In$_2$CoSn (space group F$\bar{4}$3m)
functional: SCAN
density of states within about 0.2 eV of the Fermi energy: 0.949 states/eV per atom
avg. Fermi velocity v$_F$: 4.108 10⁵ m/s

CsCl-type VRu, +1.2% uniaxial strain along [111]
functional: AM05
volume: 13 Å³ per atom
expt.: unstrained VRu (Pm-3m): volume = 13.50 Å³/atom (diffraction)